Simulation summary

According to DFT-LDA, GeSb2Se2Te2 (I-4m2) has a volume per atom of 26.7 A^3/atom. According to GGA-PBE, NaCaAsO4 (Pnma) (+3% biaxial strain in the (001) plane) has a volume per atom of 15.4 A^3/atom. As measured, unstrained NaCaAsO4 (Pnma) has a volume of 14.32 Å³/atom (173 K, diffraction). At the GGA-PBEsol level, PdAuAg6 (P4/mmm) shows an enthalpy of formation of -0.05 eV per atom. According to r²SCAN, Cd5HgSe3Te3 (Cm) (+0.5% [100] uniaxial strain) has a calculated smallest direct gap of 0.298 eV. According to AM05, LiNbO3-type lithium tantalate has a volume per atom of 10.6 A^3/atom. In the lab, it shows a volume of 10.57 Å³/atom (293 K, diffraction). At the GGA-PBEsol level, Sr2TiRuO6 (P4/mmm) ((100) in-plane biaxial strain of +2.4%) (remark: doubtful) shows a volume per atom of 12.2 A^3/atom. At the GGA-PBE level, InGaN2 (Cm) (+1.5% uniaxial strain along [010], other dimensions held) shows a mh* (harmonic average over directions) of 0.133 mₑ, an energy difference ΔE with respect to the unstrained lattice of 2.157 meV atom⁻¹ and a uniaxial stress σ (positive in tension) of 3.491 GPa. At the GGA-PBE level, Ru6Rh7Co (P3m1) (+2% biaxial strain in the (0001) plane) shows a DOS near EF (about ±0.4 eV) of 1.266 states/eV per atom, a DOS spin polarization near EF of -1.47 %, a largest local magnetic moment (spin contribution) of 1.552 μB, an energy difference ΔE with respect to the unstrained lattice of 17.08 meV atom⁻¹ and an average in-plane stress (tensile positive) of 9.585 GPa. At the GW (G0W0@PBE) level, NbSe2Br2 (C2/m) ((001) in-plane biaxial strain of +3.6%) shows a calculated smallest direct gap of 1.525 eV. According to SevenNet-0 (machine-learned potential), Pd3Fe (Pm-3m) (constrained to the Ni3Fe lattice) has a bulk modulus B0 of 246 GPa. When Pd3Fe (atomically ordered cubic (Cu3Au type), Pm-3m) is measured, the bulk modulus is 188 GPa (single crystal, high-pressure single-crystal neutron diffraction). At the DFT-LDA level, an ultrathin sheet of molybdenum ditelluride (MoTe2) shows a calculated Eg of 1.17 eV. At the MACE-MPA-0+D3(BJ) (machine-learned potential) level, ordered Sc0.5In0.5N (R-3m) shows a C44 of 93.09 GPa. At the DFT-LDA level, an ultrathin sheet of SnGeSeTe (uniaxial ε = -1.6% along the shortest lattice translation) shows a calculated Eg of 0.47 eV. At the PBE+D3(BJ) level, 1T-HfS2 (P-3m1) (+2.25% shear strain between [1-100] and [0001]) (remark: without LO-TO splitting) shows an ω_max(Γ) of 333 cm-1. Experimentally, unstrained HfS2 (P-3m1) has a highest zone-centre phonon of 338 cm⁻¹ (Raman at room temperature). At the GGA-PBE level, ordered CsCl0.5Br0.5 (R-3m) shows a lowest Γ-point phonon frequency excluding acoustic modes (imaginary reported as negative) of 41.85 cm-1 and a mean electronic dielectric constant ε∞ of 2.440. At the PBE+D3(BJ) level, ordered SnS1.5Se0.5 (Cm) (ordered, space group Cm, 33% unlike pairs) shows a volume per atom of 23.3 A^3/atom.